Computed values

Q: What does rev-vdW-DF2 give for monoclinic ZrO₂ (ε_biax = -0.8% in the (010) plane)?
A: The theoretical band gap is 3.66 eV.
In the lab, unstrained ZrO2 (P21/c) shows a band gap of 5.5 eV.

Task: estimate the DFT (PBE) result for Mn₃Rh₂Al₃ (space group P-6m2).
Answer: theoretical band gap 0.00 eV

Q: What does PBE0@PBE give for KLaSn2O6 (space group P4/mmm) (at 5 GPa)?
A: The theoretical band gap is 4.25 eV.

Task: estimate the DFT (PBE) result for Al₄P₂AsSb (space group Pmm2) (+1.5% uniaxial deformation along [100], cell otherwise fixed).
Answer: theoretical band gap 0.74 eV